L12 PtNi3 (Pm-3m) by CHGNet 0.3.0 (machine-learned potential) => volume 12 Å³/atom
CdHgTe2 (P3m1) by DFT-LDA => volume 34 Å³/atom
La2FeScO6 (P4/mmm) by PET-OMat-S (machine-learned potential) => volume 13 Å³/atom
ordered MgS₀.₅Se₀.₅ (P3m1) by revPBE => volume 26 Å³/atom
Na₂CaOF₂ (P4/mmm), +0.5% uniaxial strain along [001] by PET-MAD-S 1.6+D3(BJ) (machine-learned potential) => volume 16 Å³/atom
intermetallic AgCu₂Sn (R3̄m) by PET-MAD-S 1.6 (machine-learned potential) => volume 16 Å³/atom
ordered In₀.₅Ga₀.₅N (P4/mmm) by SevenNet-l3i5 (machine-learned potential) => volume 12 Å³/atom
lithium metahafnate (C2/m), +1% biaxial strain in the (001) plane by PET-OMAD-S (machine-learned potential) => volume 11 Å³/atom
CaPbZr₂O₆ (calcium lead zirconium oxide) (P4/mmm) by SevenNet-0 (machine-learned potential) => volume 15 Å³/atom
Cd₂HgSTe₂ (Imm2), +1.6% uniaxial strain along [001] by WC => volume 31 Å³/atom
In2Sn2O7 (Fd-3m) by r²SCAN => volume 12 Å³/atom
potassium tetrafluoronickelate (I4/mmm) by GGA-PBE (remark: not the ground state) => volume 16 Å³/atom; vs experimental value: volume 15.06 Å³/atom (diffraction)